DFT results

| Formula | Space group | Functional | Remark | Result | expt. |
|---|---|---|---|---|---|
| BiCaRb | P4/nmm | HSE06 | - | calculated band gap 1.41 eV | - |
| TaBaO$_3$ | Pm$\bar{3}$m | r2SCAN | - | volume 13.7 Å³ per atom | - |
| PrMn$_2$As$_3$O$_{12}$ | C2/c | r2SCAN | 4f moments left out | net magnetic moment 0.44 μB per atom | - |
| Ru$_3$FePrSi$_4$ | I4/mmm | r2SCAN | - | formation energy -0.69 eV per atom | - |
| Mo$_2$ScRbO$_8$ | P$\bar{3}$m1 | r2SCAN | - | volume 18.4 Å³ per atom | - |
| Ta$_3$I$_7$ | Cmce | HSE06 | - | calculated band gap 1.19 eV | - |
| Bi$_6$Cu$_2$Mn$_7$Sb$_2$ | P$\bar{3}$m1 | r²SCAN+rVV10 | - | volume 22.3 Å³ per atom | - |
| CdLaCsTe$_3$ | Cmcm | PBE | - | volume 41.9 Å³ per atom | volume = 39.28 Å³/atom (293 K, diffraction) |
| MgKAs | P4/nmm | r2SCAN | - | electronic permittivity by r2SCAN 5.88 | - |
| Mn2GeO6 | P42/mnm | r2SCAN | - | largest atomic moment 2.43 μB; magnetisation 0.00 T; lead of parallel spins over the best other order -35.6 meV per magnetic atom | - |
| Lu2ScAu2 | P4/mbm | r2SCAN | - | largest atomic moment 0.35 μB; magnetisation 0.11 T; size of the spin polarisation at Fermi level 16 %; lead of parallel spins over the best other order 6 meV per magnetic atom | - |
| InFeZn$_2$O$_5$ | P6$_3$/mmc | r²SCAN+U | - | net magnetic moment 0.00 μB per atom | - |
| V$_2$Tl$_4$O$_7$ | P$\bar{3}$m1 | r2SCAN | - | formation energy -1.88 eV per atom | - |
| IrEuGe | I4$_1$md | r2SCAN | - | density 10.53 g/cm³; energy above competing phases 20 meV/atom; cohesive energy 5.12 eV/atom; states at Fermi level 1.07 per eV per atom | - |
| Pt$_2$PdCs$_6$ | Cmcm | PBE | - | volume 41.5 Å³ per atom | - |
| NbMnCl$_6$ | R$\bar{3}$ | a learned potential, on a structure that the potential relaxed and DFT didn't | - | volume by a learned potential, on a structure that it relaxed and DFT didn't 22.74 Å³ per atom; formation energy by a learned potential, on a structure that it relaxed and DFT didn't -1.476 eV per atom; energy above rivals by a learned potential, on a structure that it relaxed and DFT didn't 82 meV per atom | - |
| BiBaCs | F$\bar{4}$3m | HSE06 | - | calculated least direct gap 1.59 eV | - |
| Ir$_6$NiY$_2$ | R$\bar{3}$m | r2SCAN | - | shear modulus 88 GPa; Young's modulus 234 GPa | - |
| Hg$_2$PbBr$_2$ | Pnma | r²SCAN+rVV10 | - | formation energy -0.56 eV per atom | - |
| LiMnVO5 | P-1 | PBEsol | - | calculated band gap 1.10 eV | - |
| ordered SrSe$_{0.5}$S$_{0.5}$ | R$\bar{3}$m | DD-RSH-CAM with spin-orbit coupling | - | calculated band gap 3.77 eV | - |
| TlBSe3 | Cc | HSEsol | - | volume 23.8 Å³ per atom | volume = 24.00 Å³/atom (diffraction) |
| WVCsO$_6$ | P2$_1$/m | r2SCAN | - | formation energy -2.39 eV per atom | - |
| H$_6$OSiF$_2$ | R3 | r²SCAN+D3 | - | net magnetic moment 0.00 μB per atom | - |
| ZnLaAs$_2$ | P4/nmm | r2SCAN | - | net magnetic moment 0.00 μB per atom | - |
| GaMnY | Amm2 | r2SCAN | the magnetic order is undecided | largest atomic moment 4.03 μB; magnetisation 0.00 T; size of the spin polarisation at Fermi level 0.0 %; lead of parallel spins over the best other order -161 meV per magnetic atom | - |
| ReRuO$_4$ | P2/c | PBEsol | - | volume 10.2 Å³ per atom | - |
| K3Os2O7 | I4/mmm | r2SCAN | - | formation energy -1.50 eV per atom | - |
| NiLiF$_3$ | R3c | PBE+U | without LO-TO splitting | highest zone-center phonon frequency 476 cm⁻¹ | - |
| AuKO$_2$ | Cmcm | PBE | - | volume 20.6 Å³ per atom | AuKO2 (Pmmm): volume = 15.75 Å³/atom (diffraction) |
| NbRb$_2$OBr$_5$ | I4mm | r2SCAN | - | calculated band gap 1.55 eV | - |
| TiAg$_2$F$_7$ | P2$_1$ | r²SCAN+U | - | formation energy -2.45 eV per atom | - |